Simulation summary

formula, space group, system, method, remark, result, experiment
trigonal InGaSe2Te, P3m1, -, DFT (LDA), -, density of states within about 0.4 eV of the Fermi energy 0.341 states/eV per atom, -
BeBr2, Ibam, -3% uniaxial strain along [001], PBE+D3(BJ), -, cell parameter a 5.515 Å; cell parameter along the b axis 10.55 Å; lattice parameter c 5.334 Å; crystal density 3.612 g/cc; mean distance to the closest neighbouring atom 2.181 Å; minimum first-shell coordination distance d_min of Br 2.181 Å, "BeBr2 (Ibam): a = 5.569, b = 10.405, c = 5.543 Å (diffraction, on the paper's own axes); unstrained BeBr2 (orthorhombic, Ibam): density 3.465 g/cm³ (298 K)"
Ga6SbBi5, Cm, -1.5% uniaxial strain along [010], BLYP, -, average volume per atom 35.4 Å³/atom, -
ZrC, Fm-3m, on the lattice of TaC, r2SCAN+rVV10, -, density of states within about 0.2 eV of the Fermi energy 0.122 states/eV per atom; Hill shear modulus 238.6 GPa; Young's modulus E in the Hill approximation 601.5 GPa; C11 882.0 GPa; C12 186.8 GPa; C44 184.7 GPa, "unstrained ZrC (B1, Fm-3m): Young's modulus 400 GPa; unstrained ZrC (Fm-3m): shear modulus 162 GPa, C11 470 GPa (roughly, at room temperature, from phonon dispersion curves), C12 100 GPa (roughly, at room temperature, from phonon dispersion curves), C44 160 GPa (roughly, at room temperature, from phonon dispersion curves)"
In2GaAlN4, Pmm2, -, DFT-PBE, -, formation energy per atom -0.18 eV per atom, -
monoclinic Ti5NbC3N3, Cm, -, DFT-r2SCAN, -, minimum first-shell coordination distance d_min of C 2.066 Å; maximum distance from C to its first-shell neighbors 2.177 Å, -
hexagonal Mo, P6_3/mmc, -, MACE-MPA-0 (machine-learned potential), -, lowest ω_opt(Γ) (< 0 if imaginary) -64.87 cm⁻¹, -
trigonal ScAlN2, P3m1, -1.5% equibiaxial strain in (0001), DFT-PBE, -, static relative permittivity 11.5, -
orthorhombic FeCoPdCu, Pmmm, "+3% (001) biaxial strain, out-of-plane dimension fixed", EAM (force field), doubtful: it relaxed to a cell whose proportions differ from the given one's by over 8%, strain energy 20.40 meV/atom; mean biaxial stress (tension positive) 8.268 GPa, -
Ni, Fm-3m, -, DFT-PBEsol, -, density of states within about 0.2 eV of the Fermi energy 1.660 states/eV per atom; average v_F 2.847 10⁵ m/s; spin polarization ratio near the Fermi energy -79.52 %; Hill shear modulus 107.5 GPa; Young's modulus E in the Hill approximation 278.6 GPa; C11 316.6 GPa, "shear modulus 77 GPa (annealed), Young's modulus 207 GPa (bulk), C11 250 GPa (rounded values)"
cubic In3Ga, Fm-3m, -, DFT (LDA), "doubtful: the k-mesh, or the interpolation on it, may be too coarse", density of states within about 0.2 eV of the Fermi energy 0.465 states/eV per atom; average v_F 9.354 10⁵ m/s, -
zinc-blende MgTe, -, -, CHGNet 0.3.0 (machine-learned potential), -, Hill shear modulus 5.44 GPa; Young's modulus E in the Hill approximation 15.82 GPa; C11 62.40 GPa; C12 54.75 GPa; C44 6.89 GPa; Poisson's ratio (Hill) 0.454, -
monoclinic Bi7As3, Cm, -2% equibiaxial strain in (010), DFT-PBE, -, maximum distance from Bi to its first-shell neighbors 3.490 Å; strain perpendicular to the (010) plane 1.480 %, -
rhombohedral HgZnSSe, R3m, +3% equibiaxial strain in (0001), DFT-r2SCAN, -, average volume per atom 25.2 Å³/atom, -
rhombohedral Mg2SnSiO6, R3, -, PBE0@PBE, -, calculated lowest direct bandgap 5.879 eV, -
trigonal CuInO2, P3m1, under 4 GPa pressure, PBEsol+U, -, density of states within about 0.2 eV of the Fermi energy 0.330 states/eV per atom; average v_F 2.111 10⁵ m/s, -
MgZnO2, Pmn21, at 5 GPa, DFT (LDA), -, calculated lowest direct bandgap 2.012 eV, "MgZnO2 (alloy, P63mc): band gap 4.5 eV (film)"
monoclinic Pt2PdNiSi4, Pm, +1.5% equibiaxial strain in (001), DFT-PBEsol, -, average volume per atom 14.3 Å³/atom, -
rhombohedral PbSnSeTe, R3m, under 1 GPa pressure, DFT-PBEsol, -, volumetric change -1.962 %, -
SnSi3O8, P2/m, -, DFT-PBEsol, -, static relative permittivity 11.7, -
monoclinic TaWS2Se2, C2/m, -, DFT (LDA), -, density of states within about 0.2 eV of the Fermi energy 0.497 states/eV per atom, -
hexagonal Nb4C2PS, P-6m2, -2.4% equibiaxial strain in (0001), DFT-PBE, -, strain perpendicular to the (0001) plane 2.446 %, -
Cd5S3Se2, R3m, +1% biaxial strain in the (0001) plane, HSEsol, -, calculated lowest direct bandgap 1.594 eV, -
La5Sn3, P63/mcm, +1% biaxial strain in the (10-10) plane, DFT-PBEsol, -, lattice parameter c 6.879 Å; crystal density 6.567 g/cc; mean distance to the closest neighbouring atom 3.265 Å; minimum first-shell coordination distance d_min of Sn 3.218 Å; maximum distance from Sn to its first-shell neighbors 4.030 Å; strain perpendicular to the (10-10) plane -0.757 %, -
tetragonal AgCu, P4/mmm, -1.5% [001] uniaxial strain, EAM (force field), -, strain energy 0.813 meV/atom; applied uniaxial stress (σ > 0 for tension) -1.169 GPa, -
cubic LiMgPtSn, F-43m, -, PET-OMat-S (machine-learned potential), -, lowest ω_opt(Γ) (< 0 if imaginary) 112.8 cm⁻¹, -
Cr2Fe2V2Si5, Ibam, -, DFT-PBE, -, cell parameter a 7.349 Å; cell parameter along the b axis 15.19 Å; lattice parameter c 4.732 Å, -
cubic GdS, Fm-3m, "+3% (11-20) biaxial strain, out-of-plane dimension fixed", SevenNet-0 (machine-learned potential), -, strain energy 22.59 meV/atom; mean biaxial stress (tension positive) 5.139 GPa, -
HfO2, P42/nmc, -, SevenNet-l3i5 (machine-learned potential), -, total energy relative to the CaF₂-type structure -30.00 meV/atom, -
SbTe3, R3m, -, DFT-PBEsol, -, formation energy per atom 0.05 eV per atom, -
hexagonal AgPb3, P6_3/mmc, -, DFT-PBE, -, density of states within about 0.2 eV of the Fermi energy 0.440 states/eV per atom, -
CuGaPCl, R3m, +3% uniaxial strain along [0001], PET-MAD-S 1.6 (machine-learned potential), -, lowest ω_opt(Γ) (< 0 if imaginary) 42.87 cm⁻¹, -